First-principles data

Crystal & Space group & Case & Functional & Remark & Result & measured \\
\hline
SnIn intermetallic & Imma, no. 74 & - & PBEsol & doubtful: the k-mesh, or the interpolation on it, may be too coarse & density of states N(E) averaged over approximately EF ± 0.4 eV 0.486 states/eV per atom; energy difference ΔE with respect to the C2/m ordered configuration 4.098 meV atom⁻¹ & - \\
PbSiGe2 & P-4m2 & on the lattice of SnSiGe2 & MACE-MPA-0 (machine-learned potential) & - & Voigt–Reuss–Hill shear modulus 18.05 GPa; isotropic Young's modulus in the Voigt–Reuss–Hill (VRH) scheme 49.50 GPa; elastic modulus C11 88.47 GPa; elastic modulus C12 45.13 GPa; elastic modulus C13 57.63 GPa; elastic modulus C33 80.80 GPa & - \\
lithium bismuth oxide LiBiO₃ & R3̄c, no. 167 & +2% biaxial strain parallel to (0001), zero out-of-plane strain & PBE0@PBE & - & theoretical Eg (direct) 1.990 eV & unstrained LiBiO3 (Pccn): optical gap 1.8 eV (diffuse reflectance) \\
CsLaZr2Se6 & P-6m2 & - & PBEsol & - & formation energy -1.34 eV/atom & - \\
SnSiGe₂ & Pmm2, no. 25 & at 4 GPa & GFN1-xTB (tight binding) & - & mean atomic volume 24.3 Å³ per atom & - \\
tetragonal HfO₂ & - & +3% (001) biaxial strain & rSCAN & - & mean atomic volume 11.4 Å³ per atom & unstrained HfO2 (P21/c): volume 11.53 Å³/atom (diffraction) \\
GeSb₂Te₄ & R3̄m, no. 166 & under uniaxial strain of -2.25% in the [11̄00] direction, other dimensions fixed & LDA & - & theoretical band gap Eg 0.00 eV & - \\
gallium aluminum nitride GaAlN₂ & P3m1, no. 156 & +0.5% (0001) biaxial strain & PET-MAD-S 1.6 (machine-learned potential) & - & mean atomic volume 11.0 Å³ per atom & - \\
Ru₄Co intermetallic & R3̄m, no. 166 & - & PBE & - & density of states N(E) averaged over approximately EF ± 0.2 eV 1.294 states/eV per atom; spin polarization around the Fermi energy -6.93 %; maximum local spin moment 1.474 μ_B & - \\
BiSbTe₃ & - & sheet & PBEsol & - & ⟨dNN⟩ 3.034 Å; thickness excluding van der Waals radii 7.423 Å; unit cell dimension a 4.281 Å; mean first-shell distance ⟨R⟩ for the Te site 3.093 Å & - \\
cesium calcium niobium oxide CsCa₂Nb₃O₁₀ & P4/mmm, no. 123 & - & MACE-MPA-0 (machine-learned potential) & without LO-TO splitting & highest phonon wavenumber at q = 0 (without LO–TO splitting) 879 cm^-1 & - \\
barium tin lead oxide BaSnPb₂O₆ & P4/mmm, no. 123 & - & MACE-MPA-0 (machine-learned potential) & - & mean atomic volume 16.0 Å³ per atom & - \\